{"compound": "silver selenite", "space_group": "P21/c, No. 14", "system": "antimony dopant on a selenium site, sublattice concentration 1/8", "lab value": "undoped Ag2SeO3 (P21/c): band gap 3.72 eV (powder, diffuse reflectance)", "method": "HSE06 hybrid DFT", "calculated widest gap near the Fermi level [eV]": 1.621, "calculated gap between filled and empty levels [eV]": 1.525, "net spin moment of the cell [μB]": 1, "largest spin moment on one atom [μB]": 0.439}